BaSrZr2O6 (space group Cmmm) | MACE-MPA-0+D3(BJ) (machine-learned potential) | V/N 14.7 Å³/atom
Ta2TiSi6 (space group C222) | MACE-MPA-0 (machine-learned potential) | V/N 14.3 Å³/atom
PtNi4 (space group R-3m), (0001) biaxial strain, ε = -2% | PET-OMat-S (machine-learned potential) | V/N 11.7 Å³/atom
Cs2CdTe2O6 (space group R-3m) | GGA-PBEsol | V/N 19.9 Å³/atom
tellurium (space group Pm-3m), initialized in the R-3m phase | r²SCAN+D3(BJ) | V/N 31.8 Å³/atom; vs measured: Te (P3121): volume = 34.00 Å³/atom (diffraction)
ordered Ga0.5Al0.5N (space group R3m), ordering with R3m symmetry, 50% of pairs unlike | GGA-PBE | V/N 11.2 Å³/atom
TaMnRuAl (space group F-43m), (001) biaxial strain, ε = -0.5% | DFT-LDA | V/N 13.3 Å³/atom
tungsten mononitride (space group P6_3/mmc) | GGA-PBE | V/N 10.2 Å³/atom; vs measured: WN (P-6m2): volume = 10.23 Å³/atom (diffraction)
SnSi4C5 (space group P3m1), +0.75% biaxial strain in the (0001) plane | SevenNet-l3i5 (machine-learned potential) | V/N 11.7 Å³/atom
SnSi3C2Ge2 (space group Cm), -2% [100] uniaxial strain | PET-OMat-S (machine-learned potential) | V/N 16.8 Å³/atom
LaIrP (space group I41md), -0.75% biaxial strain in the (110) plane | PET-OMAD-S (machine-learned potential) | V/N 20.2 Å³/atom
Cu3Au-type AuAg3 | GGA-PBE | V/N 17.8 Å³/atom
Ag2Cu7Sn2Bi (space group P3m1) | GGA-PBE | V/N 16.4 Å³/atom
Si2GeSn (space group P-4m2), +0.8% uniaxial strain along [110] | GGA-PBE | V/N 24.9 Å³/atom
ordered Mg0.25Zn0.75O (space group P3m1), (0001) biaxial strain, ε = -2% | rigid-ion Morse (force field) | V/N 11.6 Å³/atom
half-Heusler MnPdSb (space group F-43m) | GGA-PBE | V/N 20.3 Å³/atom; vs measured: volume = 20.16 Å³/atom (diffraction)
spinel magnesium thioaluminate | PW91 | V/N 19.2 Å³/atom; vs measured: MgAl2S4 (Pnma): volume = 19.10 Å³/atom (diffraction)
Li2Ag4O3 (space group P-3m1), 6 GPa | GGA-PBEsol | V/N 11.7 Å³/atom
NbTi2VSi4 (space group Pmmm) | GGA-PBE | V/N 14.6 Å³/atom
W3Mo4 (space group Fmmm), (001) biaxial strain, ε = -0.8% | EAM (force field) | V/N 15.6 Å³/atom
Al2SbBi (space group P-4m2) | rev-vdW-DF2 | V/N 31.9 Å³/atom
ordered MoS1.25Se0.75 (space group P3m1), (0001) biaxial strain, ε = +1% | GFN1-xTB (tight binding) (remark: doubtful: it relaxed to a cell whose proportions differ from the given one's by over 8%) | V/N 19.0 Å³/atom
ordered Zr0.5Ti0.5N (space group R-3m), -3.6% [11-20] uniaxial strain | PET-OMAD-S (machine-learned potential) | V/N 10.4 Å³/atom
Ge5Si9 (space group Imm2) | MACE-MPA-0 (machine-learned potential) | V/N 21.4 Å³/atom